First-principles data

| Formula | Symmetry | System | Method | Remark | Result | experiment |
|---|---|---|---|---|---|---|
| 1T-ZrS2 | P-3m1 | - | HSE06 | - | calculated least direct gap 2.45 eV | - |
| NaNdO₂ | I4₁/amd, #141 | - | r2SCAN | - | volume 15.4 Å³/atom | - |
| LiRh3H8 | Pm-3m | - | PBEsol | - | volume 6.6 Å³/atom | - |
| tolovkite (IrSbS) | P2₁3, #198 | element: Sb | a learned potential, harmonic, on a structure that the potential relaxed and DFT didn't | - | lowest optical phonon at Γ (negative if imaginary) by a learned potential 111 cm⁻¹; highest phonon at Γ without the LO shift by a learned potential 366 cm⁻¹; lowest phonon among the waves that double the cell (negative if imaginary) by a learned potential 74 cm⁻¹; most imaginary phonon (negative, or 0 if there is none) by a learned potential 0 cm⁻¹; top of the phonon spectrum by a learned potential 367 cm⁻¹; mean phonon frequency by a learned potential 222 cm⁻¹ | - |
| TaI₂ClF₆ | P2₁2₁2, #18 | - | rev-vdW-DF2 | - | volume 25.0 Å³/atom | - |
| ErMgIn | P6̄2m, #189 | - | r2SCAN | 4f moments left out | net magnetic moment 0.00 μB/atom | - |
| Mg₂In | P6̄2m, #189 | - | r2SCAN | - | phonon-limited resistivity at 300 K 13.2 μΩ cm | - |
| CuBr | P4/nmm | - | r2SCAN | - | volume 22.8 Å³/atom | CuBr (F-43m): volume 23.09 Å³/atom (diffraction) |
| LaRh2Si2 | I4/mmm | - | PBEsol | - | volume 17.1 Å³/atom | - |
| Au₃GaSb₂ | P6̄2m, #189 | - | r2SCAN+rVV10 | - | volume 21.9 Å³/atom | - |
| La₂C₂I | C2/m, #12 | - | r2SCAN+rVV10 | - | formation energy -0.90 eV/atom | - |
| K₂TeI₂Cl₄ | I4/m, #87 | - | an independent-particle absorption spectrum (r2SCAN, shifted to HSE06's gap) | by direct transitions alone, 0.26 eV above the indirect gap | photon energy at which absorption reaches 1 per μm 2.85 eV | - |
| SrSnO₃ | Imma, #74 | temperature: 300 | PET-OMAD, anharmonic (SCPH), at 300 K (on a structure that the potential relaxed and DFT didn't) | - | volume at 300 K by SCPH in a learned potential 13.39 Å³ per atom | SrSnO3 (Pnma): volume 13.07 Å³/atom (diffraction) |
| BaPb₂Sb₂As₂ | R3̄m, #166 | - | r2SCAN | - | net magnetic moment 0.00 μB/atom | - |
| Ra₂IF₃ | P3̄m1, #164 | - | r2SCAN | - | density 6.81 g/cm³; energy above competing phases 19 meV/atom; cohesive energy 4.72 eV/atom | - |
| BaH₂TeO₂F₄ | Pmn2₁, #31 | - | r2SCAN | - | shear modulus 16 GPa; Young's modulus 43 GPa | - |
| LaScS₃ | Pnma, #62 | - | HSE06 | - | calculated least direct gap 2.78 eV | - |
| ZrCu₄In | F4̄3m, #216 | - | r2SCAN | - | calculated band gap 0.00 eV | - |
| Li₅ZrTaO₇ | C2/m, #12 | - | HSE06 | - | calculated least direct gap 5.43 eV; density 5.06 g/cm³ | - |
| Cu2ZrCl6 | Cm | - | r2SCAN+rVV10 | - | formation energy -1.47 eV/atom | - |
| AgAlSeS | P3m1 | - | r2SCAN | - | formation energy -0.74 eV/atom | - |
| antiferroelectric NaCN | Pmmn, #59 | - | r2SCAN | - | static dielectric constant 6.0 | NaCN (Fm-3m): static permittivity 7.55 (293 K, at 100 kHz) |
| CaSnSiS₄ | P2₁, #4 | - | r2SCAN+rVV10 with independent particles and HSE06's gap, where absorption reaches 1 per μm | - | photon energy at which absorption reaches 1 per μm 2.60 eV | - |
| Zr3NiIr2Bi3 | Imm2 | - | isotropic Eliashberg theory in r2SCAN | - | superconducting temperature by isotropic Eliashberg theory in r2SCAN 0.2 K | - |